Crystal & Space group & System & Method & Remark & Result & observed \\
\hline
Mg2Cd4SSe5 & Pm & - & DD-r2SCANH & - & calculated largest energy gap near the Fermi level 2.640 eV; calculated energy separation between the highest filled and lowest empty states 2.640 eV & - \\
orthorhombic SiS2 & Ibam & I_S, 1 out of 24 & HSE06+D3(BJ) & - & calculated largest energy gap near the Fermi level 2.437 eV; calculated energy separation between the highest filled and lowest empty states 0.775 eV; total spin moment m_s of the cell 1 μB; maximum atom-resolved spin moment 0.139 μB & - \\
alpha-K2Bi8Se13 & - & As_Bi (site 2 of 4), 1 out of 16 & HSE06 hybrid DFT & - & calculated largest energy gap near the Fermi level 1.359 eV; calculated energy separation between the highest filled and lowest empty states 1.359 eV & undoped K2Bi8Se13 (β, P21/m): band gap = 0.59 eV (298 K) \\
wolframite-type NiMoO4 & P2/c & - & HSEsol & not the ground state & calculated largest energy gap near the Fermi level 2.727 eV; calculated energy separation between the highest filled and lowest empty states 2.727 eV; maximum atom-resolved spin moment 1.723 μB & band gap = 1.7 eV (polycrystal, 295 K, optical reflectance edge); NiMoO4 (C2/m): ordered moment = 1.62 μB (for Ni, 1.5 K, neutron powder diffraction) \\
triclinic La2W2O9 & - & Ba_W (5-fold site), 1 out of 4 & r2SCAN50 & doubtful & calculated largest energy gap near the Fermi level 6.596 eV & - \\
Mg2GeO4 & I41/amd & - & HSE06 hybrid DFT & - & calculated largest energy gap near the Fermi level 5.282 eV; calculated energy separation between the highest filled and lowest empty states 5.282 eV & Mg2GeO4 (spinel, Fd-3m): optical gap = 5.1 eV (film, spectroscopic ellipsometry) \\
Al2CO & P-4m2 & - & GW (G0W0@r2SCAN) & - & calculated largest energy gap near the Fermi level 2.420 eV; calculated energy separation between the highest filled and lowest empty states 2.420 eV & - \\
Zn17BS18 & R3m & - & HSEsol & - & calculated largest energy gap near the Fermi level 3.099 eV; calculated energy separation between the highest filled and lowest empty states 0.000 eV & - \\
RbK2BiI6 & R3 & In_Bi, 1 out of 4 & DD-r2SCANH & - & calculated largest energy gap near the Fermi level 4.187 eV; calculated energy separation between the highest filled and lowest empty states 4.187 eV & - \\
zircon-type ZrSiO4 & - & C_O, 1 out of 24 & HSE06 hybrid DFT & - & calculated largest energy gap near the Fermi level 2.717 eV; calculated energy separation between the highest filled and lowest empty states 2.717 eV; total spin moment m_s of the cell 2 μB; maximum atom-resolved spin moment 0.909 μB & undoped ZrSiO4 (body-centred tetragonal, I41/amd): band gap = 6.5 eV (approximate) \\
ZnSiO3 & Ibam & - & r2SCANh & - & calculated largest energy gap near the Fermi level 4.983 eV; calculated energy separation between the highest filled and lowest empty states 4.983 eV & - \\
Bi2Sb2S3Te3 & - & sheet & HSE12 & - & calculated largest energy gap near the Fermi level 0.681 eV; calculated energy separation between the highest filled and lowest empty states 0.681 eV & - \\
Cs2TlSb & Imm2 & Te substituting for Sb, 1 in 9 & HSE06 hybrid DFT & doubtful & calculated largest energy gap near the Fermi level 0.474 eV; calculated energy separation between the highest filled and lowest empty states 0.000 eV & - \\
Cs2Ga3 & Fmmm & - & PBE0 & - & calculated largest energy gap near the Fermi level 0.726 eV; calculated energy separation between the highest filled and lowest empty states 0.726 eV & - \\
NaLiTa2S4 & P-3m1 & neutral Li_Na, supercell of 72 atoms & DD-RSH-CAM & - & calculated largest energy gap near the Fermi level 1.269 eV; calculated energy separation between the highest filled and lowest empty states 1.269 eV & - \\
2H-ScCuO2 & P63/mmc & Cr substituting for Sc, 12.5% Cr & HISS & - & calculated largest energy gap near the Fermi level 4.247 eV; calculated energy separation between the highest filled and lowest empty states 4.247 eV; total spin moment m_s of the cell 3 μB; maximum atom-resolved spin moment 2.677 μB & undoped ScCuO2 (phase not stated): optical gap = 3.3 eV \\